Computed values

Crystal	Space group	System	Theory	Remark	Calculated lowest direct band-gap energy E_dir [eV]	observed
MgHg2Te3	I-4m2	-	HSE06@PBE	-	0.839	-
Pb2Se3Sn	Immm, orthorhombic	(100) slab, 10.7 Å film	RPBE	doubtful: the gap is so narrow that the bands may be crossed or inverted	0.153	Pb2Se3Sn (alloy, Fm-3m): band gap 0.1 eV (film, doped, 2 K, infrared Landau-level magneto-spectroscopy)
HfC	P63mc	(10-10) surface, 9.8 Å film	r²SCAN	doubtful: the gap is so narrow that the bands may be crossed or inverted	0.307	-
As2Se3	P21/c	sheet, 2 layers	LDA	-	1.214	bulk As2Se3 (phase not stated): smallest direct gap 2.2 eV (single crystal, optical absorption and photoconduction)
AgCuF4	P21/c, monoclinic	sheet, 1 layer	PBE+D2	doubtful: the gap is so narrow that the bands may be crossed or inverted	0.197	-
BiSbSe2Te	R3m, rhombohedral	sheet, 2 layers	r2SCAN+D3(BJ)	-	0.589	bulk BiSbSe2Te (tetradymite solid solution, R-3m): band gap 0.3 eV (77 K, scanning tunneling spectroscopy)
1T-S2Sn	-	sheet, 3 layers	HSE06@PBE	-	2.507	bulk S2Sn (CdI2 type (C6), P-3m1): smallest direct gap 2.88 eV (direct transition, optical absorption)
rock-salt BaTe	Fm-3m, cubic	(110) slab, 12.5 Å film	HSE	-	1.949	-